First-principles data

Task: estimate the PBEsol result for ordered InP0.2Sb0.8 (space group R3m).
Answer: elastic constant C33 85.61 GPa, elastic constant C44 19.23 GPa, ν_VRH 0.298, empirical Vickers hardness estimate 3.228 GPa, longitudinal sound velocity v_l (polycrystalline) 3.661 km s⁻¹ and polycrystalline transverse sound velocity 1.963 km s⁻¹

Task: estimate the HSE06 result for Mo2 Se5 Te3 Ti2 (space group P3m1) (same cell size and shape as W2Mo2Se5Te3).
Answer: computed band gap E_g 0.0 eV

Task: estimate the PBEsol result for Mg1 S3 Te2 Zn4 (space group Imm2).
Answer: lowest zone-center optical phonon frequency (negative if imaginary) 38.33 1/cm

Q: What does PBEsol give for As1 Cl6 Mg1 Rb1 (space group P312)?
A: The compression modulus is 17 GPa.

Task: estimate the HSE06 result for Mg1 Na1 O4 P1 (space group I-4) (under 20 GPa) (remark: without LO-TO splitting).
Answer: highest optical phonon frequency at Γ 1150 1/cm

Task: estimate the PET-OMAD-S (machine-learned potential) result for C2 Ta2 Zr1 (space group Immm).
Answer: lowest zone-center optical phonon frequency (negative if imaginary) 164.9 1/cm

Q: What does HSEsol give for Al4 Ba1 Zn3 (space group P4/mmm)?
A: The computed band gap E_g is 0.0 eV.

Q: What does PBEsol give for Ba1 O4 W1 (space group P2_1/m)?
A: The polycrystalline transverse sound velocity is 2.447 km s⁻¹ and the elastic Debye temperature θ_D is 330.0 K.

Task: estimate the HSE06 result for LuNbN2 (space group P63/mmc).
Answer: formation energy per atom -1.6 eV/atom

Task: estimate the PBEsol result for Al1 Si1 Sr1 (space group Cmcm).
Answer: electron-phonon coupling parameter 0.476 and electron mean free path at room temperature 5.663 nm

Task: estimate the PET-OMAD-S (machine-learned potential) result for Ba1 Cl2 N4 Sr3 (space group P1).
Answer: modulus of rigidity (Hill average) 22.05 GPa, VRH Young's modulus 56.22 GPa, highest phonon frequency at q = 0 for the cell used in the calculation 1297 1/cm, formation energy referenced to the C2/c phases of Sr2N2Cl and Ba2N2Cl 7.506 meV per atom, ν_VRH 0.275 and longitudinal sound velocity v_l (polycrystalline) 4.046 km s⁻¹

Task: estimate the r2SCAN result for S1 Se1 Sn4 Te2 (space group R-3m) (under 1.5 GPa).
Answer: lattice parameter a 4.310 Å, c-axis lattice parameter 41.91 Å, crystallographic density D_x 6.213 g cm⁻³ and mean nearest-neighbour distance 3.000 Å

Task: estimate the r2SCAN+SOC result for O1 Pb1 (space group P6_3/mmc).
Answer: V/N 17 Å³ per atom
In experiments on O1 Pb1 (P4/nmm), the volume is 19.65 Å³/atom (30 K, diffraction).

Q: What does r2SCAN give for Ir1 Mg1 Rh1 Zr1 (space group F-43m) (same cell size and shape as MgTiIrRh)?
A: The lowest zone-center optical phonon frequency (negative if imaginary) is 193.0 1/cm, the electron-phonon coupling parameter is 0.050 and the electron mean free path at room temperature is 59.52 nm.

Q: What does TM give for S2 Se1 Te1 Zn4 (space group C2/m) (remark: doubtful: it includes the strain energy of another functional's geometry)?
A: The formation energy per atom is -0.4 eV/atom.

Task: estimate the r2SCANh result for CdHgTe2 (space group Pmn21).
Answer: computed band gap E_g 0.8 eV

Q: What does rVV10 give for N4 W1 Zr3 (space group Pmm2)?
A: The density of states within about 0.2 eV of the Fermi energy is 0.396 states/eV per atom.

Task: estimate the PET-OMat-S+D3(BJ) (machine-learned potential) result for Al2 La2 S1 Se3 (space group Cm).
Answer: formation energy per atom -1.4 eV/atom

Q: What does HSE06 give for As4 Cd1 Ga2 Sn1 (space group I-42m)?
A: The computed band gap E_g is 0.6 eV.

Q: What does optB86b-vdW give for Ca1 N2 Sn2 (space group R-3m)?
A: The effective mass of electrons is 1.23 mₑ.

Task: estimate the PBEsol result for YCr2SiP (space group I4mm) (remark: not the ground state).
Answer: V/N 15 Å³ per atom

Task: estimate the HSE06 result for CuAu-ordered CuInS2 ((001) in-plane biaxial strain of +1%).
Answer: computed band gap E_g 1.1 eV
Measurements on unstrained CuInS2 (chalcopyrite, I-42d) find a band gap of 1.53 eV (300 K).

Q: What does r2SCAN+D4 give for KRbMgZn2Se4 (space group Cm) (remark: doubtful: it includes the strain energy of another functional's geometry)?
A: The formation energy referenced to the C2/m phases of Rb2MgZn2Se4 and K2MgZn2Se4 is 1.927 meV per atom.

Q: What does r2SCAN-L give for Ca2 Mg1 O4 V1 (space group Cmmm) (remark: not the ground state)?
A: The largest single-site spin moment (m_max) is 2.587 μ_B.

Q: What does r2SCAN give for Na2 Sn1 Te4 Zn1 (space group I-4)?
A: The computed E_g (direct) is 1.604 eV.

Q: What does PBEsol give for Al3 Co4 Fe1 (space group P4/mmm)?
A: The V/N is 11 Å³ per atom.

Q: What does r2SCAN give for Ca1 Mg1 Se2 (space group P-4m2)?
A: The V/N is 31 Å³ per atom.

Q: What does HSE06 give for Ag1 Ni2 Ru1 (space group R-3m) (same cell size and shape as CoNi2Ag)?
A: The density of states within about 0.2 eV of the Fermi energy is 0.593 states/eV per atom and the mean carrier speed at the Fermi energy is 5.400 10⁵ m/s.

Task: estimate the HSE06 result for Li4AuNI2 (space group Immm) (remark: doubtful: two programs disagree under PBEsol; without LO-TO splitting).
Answer: highest optical phonon frequency at Γ 647 1/cm

Task: estimate the MACE-MPA-0 (machine-learned potential) result for In2 Pb1 Rb2 Sn1 (space group P4mm) (+1.8% [001]/[110] shear strain).
Answer: lowest zone-center optical phonon frequency (negative if imaginary) 41.39 1/cm

Task: estimate the PBEsol result for N4 V1 W3 (space group Amm2).
Answer: elastic Debye temperature θ_D 611.0 K

Q: What does HSE06 give for Cu4 S1 Se1 Te2 (space group P3m1)?
A: The density of states within about 0.2 eV of the Fermi energy is 0.548 states/eV per atom.